Simulation summary

ordered Mg₀.₅Zn₀.₅O (P4/mmm), under uniaxial strain of +1% in the [110] direction, other dimensions fixed | evGW0@r2SCAN | calculated smallest valence-to-conduction band gap at the same k-point 5.200 eV; vs observed: Mg0.5Zn0.5O (alloy, P63mc): band gap = 4.5 eV (film)
Al₄RhCaSi₂ (P4/mmm) | r²SCAN | ΔH_f -0.57 eV per atom
HfTiW (Imma) | PET-OMat-S (machine-learned potential) | min. optical phonon freq. at Γ (imag. as negative) 84.98 cm^-1
PbSrF₆ (R-3) | GGA-PBEsol (remark: without LO-TO splitting) | ω_max(Γ) 541 cm^-1
NbTi3C2Si2 (Pmm2) | optB86b-vdW | calculated bandgap 0.00 eV
AlB2-type VB2 (P6/mmm), +3% uniaxial strain along [0001] | N12 | volume 7.9 Å^3/atom; vs observed: unstrained VB2 (P6/mmm): volume = 7.93 Å³/atom (295 K, diffraction)
Ga4AlSb4As (I-4m2) | DFT-LDA | ΔH_f -0.17 eV per atom
ScTiRh (P-62m) | r²SCAN | volume 18.0 Å^3/atom
Ta₂SiP₃ (P-4m2) | WC | electronic density of states near the Fermi level (within about 0.2 eV) 0.258 states/eV per atom
AgCaAs (P6₃mc) | SCAN+rVV10 | volume 21.9 Å^3/atom; vs observed: AgCaAs (P-62m): volume = 21.32 Å³/atom (diffraction)
tetragonal MoB, under biaxial strain of +1.6% in the (100) plane, other dimensions fixed | r²SCAN | electronic density of states near the Fermi level (within about 0.2 eV) 0.336 states/eV per atom | elastic strain energy 12.23 meV atom⁻¹ | mean biaxial stress (tension positive) 11.45 GPa
Ga₃BP₄ (P-4m2), +2.25% (001) biaxial strain | HSE | lattice constant a 3.751 Å | c lattice constant 10.51 Å | D_calc 3.862 g cm⁻³ | average distance from each atom to its closest neighbor 2.267 Å | distance from gallium to the closest atom in its first coordination shell 2.338 Å | d_max from Ga to its first coordination shell 2.348 Å
AlSc₄Mg₃ (P4/mmm) | WC | electronic density of states near the Fermi level (within about 0.2 eV) 1.003 states/eV per atom
SnAu₂S₃ (Cc) | GGA-PBEsol | average distance from the Sn site to its 4 nearest neighbors 2.487 Å
AgSbF₆ (R-3), pressurized to 3 GPa | r²SCAN | volume 13.9 Å^3/atom; vs observed: AgSbF6 (Ia-3) at ambient pressure: volume = 14.93 Å³/atom (diffraction)
Nb₃HfCN₃ (Pm-3m) | HSE | min. optical phonon freq. at Γ (imag. as negative) 135.1 cm^-1
Nb₂ZrC₂ (R-3m), cell parameters taken from TaNb₂C₂ | GGA-PBEsol | phonon-induced electrical resistivity parallel to the basal plane at 300 K 19.65 micro-ohm cm | phonon resistivity ρ_ph parallel to c at T = 300 K 26.70 micro-ohm cm | electron-phonon interaction constant lambda 0.238 | electron mean free path at 300 K 13.22 nm
γ-TiAl (P4/mmm) | optB88-vdW | electronic density of states near the Fermi level (within about 0.2 eV) 0.904 states/eV per atom | Fermi velocity averaged over the Fermi surface 3.657 10⁵ m/s | Drude plasma energy ħω_p averaged over directions 4.779 eV | ω_p (basal plane) 4.974 eV | intraband plasma frequency ω_p (E ∥ c) 4.362 eV | orientation-averaged ρλ product 9.058 10⁻¹⁶ Ω m²
PdSe (P4₂/mmc), pressurized to 3 GPa | GGA-PBEsol | volume 20.7 Å^3/atom; vs observed: PdSe (P42/mbc) at ambient pressure: volume = 19.50 Å³/atom (153 K, diffraction)
ordered Sn₀.₆Ge₀.₂Si₀.₂ (R3m) | GFN1-xTB (tight binding) | volume 29.1 Å^3/atom
ordered ScSbS₁.₅Te₁.₅ (R-3m) | optB88-vdW | electronic density of states near the Fermi level (within about 0.2 eV) 0.307 states/eV per atom
Rh4TiAl5 (P4/mmm) | GGA-PBEsol | bulk modulus 181 GPa
TlK₂Cl₃ (Immm), +1.5% (100) biaxial strain | DFT-LDA (remark: without LO-TO splitting) | ω_max(Γ) 165 cm^-1
CoBi2O6 (P-31m), +2.4% uniaxial strain along [0001] | r²SCAN | volume 12.7 Å^3/atom
Zn₂Pd₂MgBa (P-3m1), -0.5% (11-20) biaxial strain | PET-OMat-S (machine-learned potential) | elastic strain energy 0.251 meV atom⁻¹ | mean biaxial stress (tension positive) -0.376 GPa
TiPd5Sb (P4/mmm) | SG4 | volume 16.3 Å^3/atom
ZnBe₅ (F-43m) | DFT-LDA | electronic density of states near the Fermi level (within about 0.2 eV) 0.112 states/eV per atom | G_H 112.5 GPa | E_Hill 261.0 GPa | C11 270.8 GPa | C12 56.65 GPa | C44 116.2 GPa
AgLi₄Cl₅ (R3m) | GGA-PBEsol | C13 20.33 GPa | C33 44.83 GPa | C44 5.89 GPa | Hill-averaged Poisson ratio 0.385 | polycrystalline longitudinal sound velocity 3.752 km/s | shear sound speed (polycrystalline) 1.621 km/s
PbNa₂Se₂O₈ (R-3m) | r²SCAN | ΔH_f -1.26 eV per atom
ordered Sn₀.₅Si₀.₅O₂ (I-4) | HSE | calculated bandgap 5.25 eV
VAlO₄ (P2/c) | r2SCAN+D3(BJ)-ATM (remark: doubtful: it includes the strain energy of another functional's geometry) | ΔH_f -2.82 eV per atom
Sn₆VTa₅ (C2/m) | GGA-PBEsol | ΔH_f 0.00 eV per atom